Calculated properties

AlB2-type TaB2 (P6/mmm); N12; density of states within about 0.4 eV of the Fermi level: 0.342 states/eV per atom
Pt5Zn3 (R-3m); HSE06; theoretical band gap: 0.00 eV
CaWO4 (P2/c); PBEsol (remark: without LO-TO splitting); top optical phonon: 888 cm⁻¹ [observed: CaWO4 (I41/a): highest zone-centre phonon = 910 cm⁻¹ (spontaneous Raman)]
ordered Zn0.8Hg0.2Te (R3m); r2SCAN (remark: without LO-TO splitting); top optical phonon: 195 cm⁻¹